Ti₃LuH₈ in Pm3̄m, cubic was studied in GGA-PBE, where its bulk elastic modulus equals 124 GPa.
NiAs-type magnesium selenide in P6₃/mmc, hexagonal was studied in PET-OMAD-S (machine-learned potential), where its volume equals 20.3 A^3/atom.
Within DFT-LDA, SnAg₂Y in Fm3̄m, cubic is found to have a bulk elastic modulus of 97 GPa.
fluorite-type CoSi2 in Fm-3m (-2% uniaxial strain along [001]) was studied in optB88-vdW, where its D(E) averaged from about 0.2 eV below to about 0.2 eV above EF equals 0.353 states/eV per atom, its average Fermi velocity equals 7.260 10⁵ m/s, its energy difference ΔE with respect to the unstrained lattice equals 2.010 meV atom⁻¹ and its axial stress under uniaxial loading (tensile positive) equals -2.466 GPa.
Within GGA-PBEsol, GaScYN₃ in P3m1, trigonal (biaxial ε∥ = -0.75%, (0001) plane) is found to have a volume of 11.5 A^3/atom.
Os in P63/mmc was studied in GGA-PBE, where its D(E) averaged from about 0.2 eV below to about 0.2 eV above EF equals 0.617 states/eV per atom, its average Fermi velocity equals 7.714 10⁵ m/s, its modulus of rigidity (Hill average) equals 259.8 GPa, its Young's modulus E in the Hill approximation equals 642.8 GPa, its single-crystal elastic constant C11 equals 740.0 GPa and its single-crystal elastic constant C12 equals 231.4 GPa. Experimentally, it has a shear modulus of 275.2 GPa (single crystal, Hill average of measured single-crystal constants), a Young's modulus of 675.2 GPa (single crystal, Hill average of measured single-crystal constants), a C11 of 749.5 GPa (single crystal, 300 K) and a C12 of 229.9 GPa (single crystal, 300 K).
Within PBEsol on HSE06 bands + spin-orbit coupling, zinc-blende aluminum arsenide is found to have an electron mobility (directional average, 300 K) of 464.1 cm²/Vs, an average electron mobility μe parallel to the strain plane at 300 K of 464.1 cm²/Vs, an out-of-plane electron mobility at 300 K under in-plane strain of 464.1 cm²/Vs, an isotropically averaged hole mobility (T = 300 K) of 191.6 cm²/Vs, an average hole mobility in the strained plane at 300 K of 191.6 cm²/Vs and a hole mobility perpendicular to the strained plane at 300 K of 191.6 cm²/Vs. Experimentally, AlAs (F-43m) has an electron mobility of 280 cm²/(V s) (300 K, weak doping limit) and a hole mobility of 200 cm²/(V s) (291 K).
CuIr in P6̄m2, hexagonal was studied in DFT-LDA, where its D(E) averaged from about 0.2 eV below to about 0.2 eV above EF equals 1.188 states/eV per atom, its average Fermi velocity equals 3.023 10⁵ m/s, its orientationally averaged unscreened plasma frequency equals 6.062 eV, its in-plane Drude plasma frequency equals 6.742 eV, its c-axis Drude plasma frequency equals 4.398 eV and its direction-averaged ρλ equals 6.362 10⁻¹⁶ Ω m².